Calculated properties

CdZn₅O₆ (space group P3m1, No. 156), neutral vacancy on the O sublattice (site 5 of 6), 36-atom host supercell
functional: PBE0@PBE
remark: doubtful
calculated widest DOS gap near the Fermi level EF: 1.329 eV

(010) Ga-I surface, film 11.6 angstroms in thickness
functional: MS2
remark: doubtful: it includes the strain energy of another functional's geometry
surface energy: 1.04 J/m^2
experiment: Ga (Cmce): mean surface energy 0.767 J/m² (283 to 293 K)

(111) antifluorite Ir₂P surface, film 12.9 angstroms in thickness
functional: DFT (LDA)
remark: doubtful: it includes the strain energy of another functional's geometry
surface energy: 2.67 J/m^2

Ru2Sb2TeS (space group P21), (001) surface, 18.0 Å film
functional: DFT-PBE
average nearest-neighbour interatomic distance: 2.481 Å
vertical distance between the film's topmost and bottommost nuclei: 16.98 Å
smallest interatomic separation: 2.243 Å

Co (space group Fm-3m, No. 225)
functional: DFT-PBE
density of states within about 0.4 eV of the Fermi energy: 1.113 states/eV per atom
spin polarisation near the Fermi level: -61.89 %
maximum site-projected spin moment: 1.683 μ_B
experiment: Co (cubic close-packed (fcc), nanocrystalline, Fm-3m): ordered moment 1.8 μB (film, 21.6 nm, for Co, 300 K, SQUID magnetometry)

ordered Sn₀.₂₅Si₀.₇₅O₂ (space group Cmmm, No. 65), neutral vacancy on the O sublattice (next to 3 Si), 24-atom host supercell
functional: DFT-PBE
calculated widest DOS gap near the Fermi level EF: 2.016 eV
calculated ε(lowest unoccupied) − ε(highest occupied): 2.016 eV

(11-20) ordered Sr₀.₂Ca₀.₈S surface (space group R-3m, No. 166), film 6.1 angstroms in thickness
functional: DFT-PBEsol
electron affinity χ: 2.53 eV

PtNiSi (space group I-4m2)
functional: DFT-r2SCAN
density of states within about 0.2 eV of the Fermi energy: 0.482 states/eV per atom
mean Fermi velocity ⟨vF⟩: 5.874 10⁵ m/s

(010) TiRuO₄ surface (space group Cmmm, No. 65), film 13.3 angstroms in thickness
functional: DFT-PBE
density of states within about 0.2 eV of the Fermi energy: 0.500 states/eV per atom
spin polarisation near the Fermi level: -20.65 %
maximum site-projected spin moment: 0.934 μ_B

ZrTi2Cr2N5 (space group R3m)
functional: DFT-r2SCAN
density of states within about 0.4 eV of the Fermi energy: 0.252 states/eV per atom
spin polarisation near the Fermi level: -14.94 %
maximum site-projected spin moment: 2.253 μ_B

ZnS, film, in (10-10) orientation,, approx. thickness 13 Å, O instead of the outermost S
functional: DFT-PBEsol
electron affinity χ: 4.15 eV

GaS, neutral antisite S on the Ga sublattice in a sheet, 36-atom host supercell
functional: DFT (LDA)
remark: doubtful
ionization energy: 6.13 eV

Zn2InAl3O8 (space group Cm), neutral Zn interstitial, 28-atom cell
functional: r2SCANh
calculated widest DOS gap near the Fermi level EF: 1.882 eV
calculated ε(lowest unoccupied) − ε(highest occupied): 1.753 eV

WMoS₂Se₂ (space group P-6m2, No. 187), neutral antisite W on the Se sublattice, 24-atom host supercell
functional: rev-vdW-DF2
average nearest-neighbor outward relaxation at the defect site: -0.053 Å
maximum host-atom displacement: 0.071 Å

(11-20) CuInO₂ surface (space group P3m1, No. 156), film 3.5 angstroms in thickness
functional: DFT-PBE
average nearest-neighbour interatomic distance: 1.961 Å
vertical distance between the film's topmost and bottommost nuclei: 2.214 Å
smallest interatomic separation: 1.886 Å

Sn₂Ge₂SeS₃, 2D form
functional: DFT-PBEsol
remark: doubtful
ionization energy: 4.84 eV

(100) beta-Ga₂O₃ surface (space group C2/m, No. 12), film 11.9 angstroms in thickness
functional: HSE06@PBE
calculated energy gap: 3.97 eV
experiment: bulk Ga2O3 (β, C2/m): optical gap 4.7 eV (single crystal, (100) face, UV transmission)

In6Te2SeS3 (space group Cm)
functional: PBE+D3(BJ)
bulk modulus K: 27 GPa

NiZn, (110) film, about 12 Å thick, with Mn for the outermost Zn
functional: DFT-PBE
average nearest-neighbour interatomic distance: 2.499 Å
out-of-plane distance between the outermost atoms: 9.769 Å
substituent–host NN distance in the slab: 2.534 Å

ScV₂N₂Br (space group P-6m2, No. 187)
functional: DFT-PBE
density of states within about 0.4 eV of the Fermi energy: 0.715 states/eV per atom

YHf₂Zr (space group Pmm2, No. 25), W substitutional on Hf (next to 6 Hf, 2 Y and 4 Zr), 6.25% W-doped
functional: DFT-r2SCAN
density of states within about 0.4 eV of the Fermi energy: 0.903 states/eV per atom

LaFe₂P₂ (space group I4/mmm, No. 139)
functional: DFT-PBE
V/N: 16.0 Å³ per atom

zinc-blende SiGe (space group F-43m)
functional: DFT-PBE
V/N: 21.9 Å³ per atom

Mo2Se3Te, sheet
functional: DFT-PBEsol
remark: doubtful
ionization energy: 5.00 eV

(001) rutile RhO₂ surface, film 7.8 angstroms in thickness
functional: DFT-PBE
surface energy: 1.96 J/m^2

SnGe₆Pb (space group P3m1, No. 156)
functional: DFT-PBEsol
density of states within about 0.4 eV of the Fermi energy: 0.102 states/eV per atom

chalcopyrite MgSnAs2 (space group I-42d), (110) surface, 4.3 Å film
functional: DFT-PBE
ionization energy: 5.41 eV

ordered Sc₀.₅In₀.₅N (space group C2/m, No. 12)
functional: PET-OMat-S (machine-learned potential)
V/N: 12.3 Å³ per atom

FeCoNi₂B₂ (space group Fmm2, No. 42)
functional: DFT-PBE
density of states within about 0.2 eV of the Fermi energy: 0.894 states/eV per atom
spin polarisation near the Fermi level: -38.50 %
maximum site-projected spin moment: 2.092 μ_B

ScInO₃ (space group R-3, No. 148), neutral vacancy on the In sublattice, 40-atom cell, chemical potentials of the pure elements
functional: AM05
remark: doubtful: it includes the strain energy of another functional's geometry
defect formation enthalpy ΔHf: 8.59 eV

Sn₃Ge₂SiN₈ (space group Imm2, No. 44), Ga substitutional on Ge, sublattice concentration 1/4
functional: SevenNet-l3i5 (machine-learned potential)
substitution energy E_sub: -0.43 eV

BaHfZn₂ (space group P4/mmm, No. 123)
functional: DFT-PBE
density of states within about 0.2 eV of the Fermi energy: 0.658 states/eV per atom
mean Fermi velocity ⟨vF⟩: 4.017 10⁵ m/s